First-principles data

tetragonal MoNbN<sub>2</sub> (P4/mmm) | LDA (VWN) | theoretical band gap 0.00 eV
orthorhombic Cs<sub>3</sub>Rb<sub>3</sub>O<sub>2</sub>Br<sub>2</sub> (Fmmm), biaxially strained by +3% in the (001) plane | PBE0@PBE | theoretical band gap 2.24 eV
cubic Li<sub>6</sub>HgCl<sub>8</sub> (Fm-3m) | HSE06@PBE | theoretical band gap 3.84 eV
trigonal ZrTiVN<sub>3</sub> (P3m1), +1.6% strain along the [1-100] axis, no transverse cell relaxation | DFT (PBE) | theoretical band gap 0.00 eV
TaSnSe<sub>4</sub>, isolated sheet, biaxial in-plane strain ε = +1% | DFT (PBEsol) | theoretical band gap 0.00 eV
zinc-blende aluminum nitride | mBJ | theoretical band gap 4.81 eV [experiment: band gap 5.34 eV (zincblende)]
orthorhombic TaNb<sub>5</sub>P<sub>6</sub> (Pmm2) | TPSS | theoretical band gap 0.00 eV
monoclinic MgCd<sub>2</sub>ZnTe<sub>4</sub> (Cm), (001) plane strained biaxially by +2%, remaining dimensions unchanged | PBE0@PBE | theoretical band gap 2.21 eV
Na4RuIrO6 (C2), +0.5% uniaxial strain along [100] | DFT (PBEsol) | theoretical band gap 0.17 eV
hexagonal cadmium telluride | WC | theoretical band gap 0.75 eV [experiment: CdTe (P63mc): band gap 1.47 eV (film, UV-Vis absorption)]
Al2AsSb (C222) | LAK | theoretical band gap 1.73 eV
cubic Cs<sub>4</sub>Br<sub>3</sub>Cl (Im-3m) | DFT-LDA | theoretical band gap 4.37 eV
BaTiO3 (Amm2) | GW (G₀W₀@LDA) | theoretical band gap 3.80 eV [experiment: BaTiO3 (P4mm): band gap 3.23 eV]
InGa2AlSe6 (R3), +2.4% biaxial strain in the (0001) plane | optB86b-vdW | theoretical band gap 0.00 eV
monoclinic bismuth phosphate (BiPO<sub>4</sub>) (P2<sub>1</sub>/c), lattice parameters set to BiAsO<sub>4</sub> values | B3LYP | theoretical band gap 5.31 eV [experiment: unstrained BiPO4 (P21/c): band gap 4.49 eV (powder, diffuse reflectance)]
trigonal Ga<sub>3</sub>AlN<sub>4</sub> (P3m1), +1.6% strain along the [0001] axis, no transverse cell relaxation | PBE0@PBE | theoretical band gap 4.12 eV [experiment: Al0.25Ga0.75N (alloy): optical gap 4.2 eV (film, nanostructure, 10 K, approximate absorption edge, waveguide layer in GaN quantum dot heterostructure, photoluminescence excitation)]
trigonal Ga<sub>2</sub>AlSb<sub>3</sub> (P3m1) | PBE+D3(BJ) | theoretical band gap 0.32 eV
CsCl-type RhIn | LAK | theoretical band gap 0.00 eV
WMo2S6 (P3m1) | PBE0@PBE | theoretical band gap 2.10 eV
hexagonal NaBaBi (P-62m) | HSE06@PBE | theoretical band gap 0.97 eV
hexagonal CoBN<sub>2</sub> (P-6m2), lattice parameters set to FeBN<sub>2</sub> values | rVV10 | theoretical band gap 0.00 eV
tetragonal thallium indium disulfide (TlInS<sub>2</sub>) (I4/mcm), lattice parameters set to TlInSe<sub>2</sub> values | HSE06@PBE | theoretical band gap 1.67 eV [experiment: unstrained TlInS2 (C2/c): band gap 2.2 eV (indirect)]
orthorhombic SiMoO<sub>5</sub> (Amm2) | HSE06 hybrid DFT | theoretical band gap 0.00 eV
Ba2BiTaO6 (Amm2), started as Cm | HSE06@PBE | theoretical band gap 1.38 eV [experiment: Ba2BiTaO6 (R-3): band gap 3.2 eV (film, 40 nm, optical absorption)]
wurtzite GaAs (P63mc) | GW (G₀W₀@LDA) | theoretical band gap 0.96 eV [experiment: GaAs (cubic, F-43m): band gap 1.42 eV (direct)]
rhombohedral SbInSe<sub>2</sub>Te (R3m) | r2SCAN0 (remark: doubtful: the step to a band edge, which was taken from another method's bands, may not hold here) | theoretical band gap 0.92 eV
monoclinic IrCoNi<sub>2</sub>Si<sub>4</sub> (Pm), (001) plane strained biaxially by +2.4%, remaining dimensions unchanged | DFT (PBEsol) | theoretical band gap 0.00 eV
trigonal In<sub>2</sub>PAs (P3m1), -0.5% [0001] uniaxial strain | GW (G₀W₀@PBE) | theoretical band gap 0.62 eV
BiPSeTe<sub>2</sub>, isolated sheet | DFT (PBE) | theoretical band gap 0.59 eV
orthorhombic CaMgAsBr (Pmm2), lattice parameters set to CaMgAsI values | HSE06 hybrid DFT | theoretical band gap 1.55 eV
rhombohedral Hg<sub>4</sub>SnSe<sub>4</sub>Te (R3m) | DFT (PBE) | theoretical band gap 0.00 eV
trigonal MgCdZn<sub>2</sub>O<sub>4</sub> (P3m1), at a pressure of 4 GPa | HSE06@PBE | theoretical band gap 2.06 eV